First-principles data

r2SCAN+rVV10 predicts that triclinic Sn2Sr3Se5 [P1] has a volume of 29.7 Å³ per atom.
r2SCAN meta-GGA predicts that orthorhombic PbTa3HfB4 [Imm2] has a volume of 13.6 Å³ per atom.
r2SCAN+U gives monoclinic W2PbLi2TeO12 [P2/c] a volume of 11.6 Å³ per atom.
r2SCAN+rVV10 gives tetragonal TiHg2Te4 [I-4] a volume of 33.3 Å³ per atom.
r2SCAN meta-GGA gives T2-Al2MgC2 [P-3m1] a volume of 11.3 Å³ per atom. Experimentally, it has a volume of 11.49 Å³/atom (298 K, diffraction).
r2SCAN+D4 gives monoclinic Fr5SbTe4 [Cm] a volume of 68.4 Å³ per atom.
r2SCAN+rVV10 predicts that tetragonal Mg3Li2F8 [P4_32_12] has a volume of 11.3 Å³ per atom.
r2SCAN+rVV10 predicts that Al2Te2Se [Cmc21] has a volume of 29.9 Å³ per atom.
r2SCAN+rVV10 predicts that trigonal Bi6CaS9 [P-31m] has a volume of 27.4 Å³ per atom.
r2SCAN meta-GGA gives monoclinic Zr8BiTe15 [Cm] a volume of 32.2 Å³ per atom.
r2SCAN meta-GGA predicts that cubic Ti3HfN4 [Pm-3m] has a volume of 10.1 Å³ per atom.
r2SCAN meta-GGA predicts that rhombohedral AlGa6Zn2Ni9 [R-3] has a volume of 11.8 Å³ per atom.
r2SCAN meta-GGA predicts that cubic Mo3HfC3 [Pm-3m] has a volume of 11.9 Å³ per atom.
r2SCAN meta-GGA gives ZnBe2S3 [P31] a volume of 16.0 Å³ per atom.
HSE06 hybrid DFT predicts that Al4Cr10O21 [R3] has a volume of 9.3 Å³ per atom.
r2SCAN meta-GGA predicts that cubic In5Cu3Sb2S6 [I-43m] has a volume of 24.3 Å³ per atom.
r2SCAN+rVV10 gives CsTa25Te6Se4 [P-4] a volume of 23.8 Å³ per atom.
r2SCAN0 predicts that orthorhombic Mg11GdSi12O36 [Pmm2] has a volume of 8.2 Å³ per atom.
r2SCAN meta-GGA predicts that triclinic Ti3BaO7 [P-1] has a volume of 12.6 Å³ per atom.
HSE06 hybrid DFT predicts that K2CuPO4 [C2/m] has a volume of 16.5 Å³ per atom.
r2SCAN meta-GGA predicts that hexagonal Hf9RbN10 [P6_3/mmc] has a volume of 12.4 Å³ per atom.
r2SCAN meta-GGA gives hexagonal Ti6AlO3 [P6_3/mmc] a volume of 12.4 Å³ per atom.
r2SCAN meta-GGA gives Cu2CdGeO4 [P2/c] a volume of 12.3 Å³ per atom.
r2SCAN meta-GGA predicts that Si2ON2 [Aea2] has a volume of 11.4 Å³ per atom. As measured, Si2ON2 (Cmc21) has a volume of 11.76 Å³/atom (diffraction).